| compound | symmetry | method | remark | result | expt. |
|---|---|---|---|---|---|
| hexagonal Ba4Ge3S9Cl2 | P6_3, #173 | LAK | - | lattice constant a 9.973 Å; lattice constant c 12.246 Å | a = 9.82, c = 12.054 Å (hexagonal) |
| Bi12TiO20 | I23 | LAK | - | lattice constant a 10.390 Å | a = 10.177 Å (sillenite, single crystal) |
| 1T-titanium disulphide | - | revTPSS | - | lattice constant a 3.391 Å; lattice constant c 5.947 Å | a = 3.4, c = 5.69 Å (CdI2 type) |
| tetragonal manganese germanium diarsenide | I-42d, #122 | r2SCAN | - | lattice constant a 5.827 Å; lattice constant c 11.072 Å | - |
| orthorhombic dinickel silicide | - | HSE06+D3 | - | lattice constant a 4.945 Å; lattice constant b 3.611 Å; lattice constant c 6.866 Å | a = 5.001, b = 3.727, c = 7.054 Å (powder, Guinier X-ray diffraction, on the paper's own axes) |
| TlCuSe2 | I-42d | vdW-DF-cx | - | lattice constant a 5.876 Å; lattice constant c 11.838 Å | a = 5.832, c = 11.63 Å (chalcopyrite) |
| tetragonal Ga3Rh | P4_2/mnm, #136 | PBE | - | lattice constant a 6.552 Å; lattice constant c 6.680 Å | a = 6.481, c = 6.527 Å (powder XRD) |
| cubic Ru4EuSb12 | Im-3, #204 | LAK | - | lattice constant a 9.510 Å | a = 9.282 Å (filled skutterudite) |
| berthierite (FeSb2S4) | - | HSE06+D3 | D3 may have made this false | lattice constant a 11.251 Å; lattice constant b 3.741 Å; lattice constant c 13.803 Å | a = 11.423, b = 3.765, c = 14.174 Å (diffraction, on the paper's own axes) |
| D024 Ni3Ti | - | PBE | - | lattice constant a 5.109 Å; lattice constant c 8.332 Å | a = 5.11, c = 8.3 Å (η, hexagonal) |
| cubic La2O3 | Ia-3 | revPBE+D3 | - | lattice constant a 11.345 Å | a = 11.4 Å (Mn2O3 type, low-temperature form) |
| VOCl | Pmmn | revPBE | it relaxed far from the starting structure | lattice constant a 3.377 Å; lattice constant b 3.800 Å; lattice constant c 10.210 Å | a = 3.3, b = 3.78, c = 7.91 Å (diffraction, on the paper's own axes) |
| rocksalt yttrium monoantimonide | - | PBE0 | - | lattice constant a 6.194 Å | a = 6.165 Å (single crystal, 293 K, single-crystal X-ray diffraction) |
| monoclinic potassium lead chloride | P2_1/c, #14 | vdW-DF2 | - | lattice constant a 9.017 Å; lattice constant b 8.195 Å; lattice constant c 12.923 Å; cell angle β 90.05 degrees | - |
| orthorhombic lanthanum nickel dicarbide | Amm2, #38 | revTPSS | - | lattice constant a 3.958 Å; lattice constant b 4.538 Å; lattice constant c 6.106 Å | a = 3.956, b = 4.563, c = 6.204 Å (on the paper's own axes) |
| orthorhombic HgYCsSe3 | Cmcm, #63 | PBEsol | - | lattice constant a 4.213 Å; lattice constant b 15.872 Å; lattice constant c 10.931 Å | a = 4.223, b = 15.839, c = 10.997 Å (153 K, diffraction, on the paper's own axes) |
| hexagonal close-packed elemental terbium | - | revTPSS | - | lattice constant a 3.574 Å; lattice constant c 5.597 Å | a = 3.592, c = 5.675 Å (hcp, 293 K) |
| FeB-type NiY | Pnma, #62 | r²SCAN+D3 | - | lattice constant a 7.122 Å; lattice constant b 4.070 Å; lattice constant c 5.443 Å | a = 7.12 Å (single crystal, single-crystal rotation and Weissenberg X-ray photographs, on the paper's own axes) |
| celestine (strontium sulphate) | - | HSE06 | - | lattice constant a 8.376 Å; lattice constant b 5.415 Å; lattice constant c 6.905 Å | a = 8.377, b = 5.35, c = 6.873 Å (diffraction, on the paper's own axes) |
| IrSi3 | P63mc | PBE | - | lattice constant a 4.778 Å; lattice constant c 6.425 Å | a = 4.354, c = 6.628 Å (hexagonal) |
| vacancy-ordered double perovskite cesium hexabromotellurate(IV) | Fm-3m, #225 | RPBE | - | lattice constant a 11.944 Å | a = 10.869 Å (powder, synchrotron X-ray diffraction) |
| L12 Pd3Fe | - | r²SCAN+rVV10 | - | lattice constant a 3.844 Å | a = 3.854 Å (AuCu3 type, 296 K, partially ordered, 12% Pd on Fe sites, X-ray powder diffraction) |
| monoclinic manganese tetraboride | P2_1/c, #14 | revTPSS | - | lattice constant a 5.386 Å; lattice constant b 5.343 Å; lattice constant c 5.421 Å; cell angle β 114.78 degrees | a = 5.896, b = 5.367, c = 5.503 Å (monoclinic, P2_1/c setting, powder XRD, on the paper's own axes) |
| cubic double perovskite strontium aluminum niobate | - | r²SCAN0 | - | lattice constant a 7.739 Å | a = 7.779 Å (295 K, X-ray powder diffraction) |
| W5Si3-type pentavanadium trisilicide | - | SCAN | - | lattice constant a 9.349 Å; lattice constant c 4.702 Å | a = 9.428, c = 4.75 Å (T1, tetragonal) |
| monoclinic potassium triborate | P2_1/c, #14 | PBE0 | - | lattice constant a 9.419 Å; lattice constant b 6.668 Å; lattice constant c 21.167 Å; cell angle β 94.03 degrees | - |
| KEuPSe4 | P21/m | r2SCAN | - | lattice constant a 6.872 Å; lattice constant b 6.950 Å; lattice constant c 9.075 Å; cell angle β 107.41 degrees | a = 6.847, b = 6.952, c = 9.044 Å (crystal structure refinement, on the paper's own axes) |
| wolframite-type magnesium molybdate | - | PBE+U | - | lattice constant a 4.741 Å; lattice constant b 5.765 Å; lattice constant c 4.935 Å; cell angle β 90.22 degrees | - |
| L21 SnNbNi2 | - | revPBE | - | lattice constant a 6.233 Å | a = 6.162 Å (AlCu2Mn type, powder) |
| CaB4O7 | P21/c | SCAN | - | lattice constant a 7.790 Å; lattice constant b 9.855 Å; lattice constant c 14.336 Å; cell angle β 121.48 degrees | - |
| 1T-HfTe2 | P-3m1 | r²SCAN+rVV10 | - | lattice constant a 3.977 Å; lattice constant c 6.758 Å | a = 3.95, c = 6.69 Å (1T) |
| orthorhombic silver(I) sulfate | - | SCAN | - | lattice constant a 5.521 Å; lattice constant b 11.010 Å; lattice constant c 12.481 Å | a = 5.82 Å (oF56, on the paper's own axes) |